Simulation summary

Task: estimate the HSE06 hybrid DFT result for LuCuNiGe2 (lutetium copper nickel germanide) (space group I-4m2).
Answer: density of states N(E) averaged over approximately E_F ± 0.2 eV 0.267 states/eV per atom

Q: What does GGA-PBEsol give for Ni8Zn (space group I4/mmm) (-2% uniaxial strain along [110])?
A: The density of states N(E) averaged over approximately E_F ± 0.2 eV is 1.552 states/eV per atom, the spin polarisation near the Fermi level is -68.75 %, the maximum atom-resolved spin moment is 0.507 Bohr magnetons, the energy difference ΔE with respect to the unstrained lattice is 2.035 meV per atom and the axial stress under uniaxial loading (tensile positive) is -2.990 GPa.

Q: What does DFT-LDA give for intermetallic Hf2NbMo3 (space group R-3m)?
A: The density of states N(E) averaged over approximately E_F ± 0.2 eV is 0.595 states/eV per atom.

Q: What does HSE06 hybrid DFT give for intermetallic IrCu (space group Pm-3m)?
A: The density of states N(E) averaged over approximately E_F ± 0.2 eV is 0.428 states/eV per atom, the spin polarisation near the Fermi level is -29.75 %, the VRH shear modulus G is 77.82 GPa, the E_Hill is 211.2 GPa, the C11 is 267.1 GPa and the C12 is 234.7 GPa.

Task: estimate the MS-PBEl result for Fe2AlB2 MAB phase.
Answer: density of states N(E) averaged over approximately E_F ± 0.2 eV 0.205 states/eV per atom, spin polarisation near the Fermi level 22.61 % and maximum atom-resolved spin moment 1.501 Bohr magnetons
Experiment gives it an ordered moment of 1.19 μB (powder, for Fe, 2 K, saturation magnetization per Fe atom).

Task: estimate the SCAN result for HfIrNiSi2 (hafnium iridium nickel silicide) (space group Cccm).
Answer: density of states N(E) averaged over approximately E_F ± 0.2 eV 0.373 states/eV per atom

Q: What does DFT-LDA give for Ta2NiAs (tantalum nickel arsenide) (space group P21/m) ((100) plane strained biaxially by +2%)?
A: The density of states N(E) averaged over approximately E_F ± 0.2 eV is 0.549 states/eV per atom.

Task: estimate the GGA-PBEsol result for intermetallic Ir2CdGa (space group Fm-3m).
Answer: density of states N(E) averaged over approximately E_F ± 0.2 eV 0.284 states/eV per atom, mean Fermi velocity ⟨v_F⟩ 8.351 10⁵ m/s, VRH shear modulus G 66.73 GPa, E_Hill 182.1 GPa, C11 297.5 GPa and C12 187.3 GPa

Q: What does GGA-PBEsol give for Hf4Si2CP (space group P-3m1)?
A: The density of states N(E) averaged over approximately E_F ± 0.2 eV is 0.437 states/eV per atom, the VRH shear modulus G is 71.44 GPa, the E_Hill is 186.0 GPa, the C11 is 208.3 GPa, the C12 is 111.8 GPa and the C13 is 134.6 GPa.

Task: estimate the r2SCAN meta-GGA result for HfNi4S4 (hafnium nickel sulfide) (space group I-42m).
Answer: density of states N(E) averaged over approximately E_F ± 0.2 eV 0.836 states/eV per atom

Q: What does HSE06 hybrid DFT give for ThCu2Sb2 (thorium copper antimonide) (space group P-3m1) (biaxially strained by +2.25% in the (0001) plane, cell otherwise fixed)?
A: The density of states N(E) averaged over approximately E_F ± 0.2 eV is 0.064 states/eV per atom.

Q: What does vdW-DF3-opt2 give for ordered AuCd0.5Zn0.5 (space group P4/mmm) (initial structure: P4/mmm)?
A: The density of states N(E) averaged over approximately E_F ± 0.2 eV is 0.238 states/eV per atom and the mean Fermi velocity ⟨v_F⟩ is 12.93 10⁵ m/s.

Task: estimate the vdW-DF3-opt1 result for TcPt3O6 (technetium platinum oxide) (space group Cmmm) (biaxially strained by +3% in the (010) plane, cell otherwise fixed).
Answer: density of states N(E) averaged over approximately E_F ± 0.2 eV 0.490 states/eV per atom, energy difference ΔE with respect to the unstrained lattice 30.40 meV per atom and half-trace of the in-plane stress tensor (compression negative) 14.07 GPa

Q: What does LAK give for Nb3B4 (niobium boride) (space group Immm) (biaxially strained by +2% in the (100) plane, cell otherwise fixed)?
A: The density of states N(E) averaged over approximately E_F ± 0.2 eV is 0.293 states/eV per atom.

Q: What does DFT-LDA give for ScV2 (space group P6/mmm)?
A: The density of states N(E) averaged over approximately E_F ± 0.2 eV is 1.109 states/eV per atom and the mean Fermi velocity ⟨v_F⟩ is 2.636 10⁵ m/s.

Q: What does r2SCAN+rVV10 give for Ni2AsI (space group R3m)?
A: The density of states N(E) averaged over approximately E_F ± 0.2 eV is 1.094 states/eV per atom and the mean Fermi velocity ⟨v_F⟩ is 2.571 10⁵ m/s.

Q: What does GGA-PBEsol give for intermetallic Ti2WSn (space group Cmcm)?
A: The density of states N(E) averaged over approximately E_F ± 0.2 eV is 0.410 states/eV per atom.

Task: estimate the r2SCAN meta-GGA result for 4H hexagonal Ag (under +3% shear between [1-100] and [11-20]).
Answer: density of states N(E) averaged over approximately E_F ± 0.2 eV 0.265 states/eV per atom, mean Fermi velocity ⟨v_F⟩ 14.42 10⁵ m/s, energy difference ΔE with respect to the unstrained lattice 0.716 meV per atom and shear component of the stress tensor 0.800 GPa

Q: What does GGA-PBEsol give for Hf5ZrAlAs2 (hafnium zirconium aluminum arsenide) (space group Amm2)?
A: The density of states N(E) averaged over approximately E_F ± 0.2 eV is 0.281 states/eV per atom.

Task: estimate the r2SCAN+SOC result for intermetallic ZrCo7 (space group Fm-3m).
Answer: density of states N(E) averaged over approximately E_F ± 0.2 eV 0.477 states/eV per atom, maximum atom-resolved spin moment 2.012 Bohr magnetons and largest single-atom μ_orb (magnitude) 0.075 Bohr magnetons

Task: estimate the r2SCAN+SOC result for TaGeSe2 (space group P63/mmc).
Answer: density of states N(E) averaged over approximately E_F ± 0.2 eV 0.384 states/eV per atom

Task: estimate the DFT-LDA result for intermetallic LaCoAl6 (space group P4/mmm).
Answer: density of states N(E) averaged over approximately E_F ± 0.2 eV 0.416 states/eV per atom

Task: estimate the r2SCAN meta-GGA result for TaZr2C (tantalum zirconium carbide) (space group Cmmm) (constrained to the TaTi2C lattice).
Answer: density of states N(E) averaged over approximately E_F ± 0.2 eV 0.512 states/eV per atom and mean Fermi velocity ⟨v_F⟩ 4.651 10⁵ m/s

Task: estimate the GGA-PBEsol result for delafossite PdCoO2 (under +4.5% shear between [1-100] and [0001]).
Answer: density of states N(E) averaged over approximately E_F ± 0.2 eV 0.167 states/eV per atom, mean Fermi velocity ⟨v_F⟩ 5.146 10⁵ m/s, energy difference ΔE with respect to the unstrained lattice 3.913 meV per atom and shear component of the stress tensor 2.771 GPa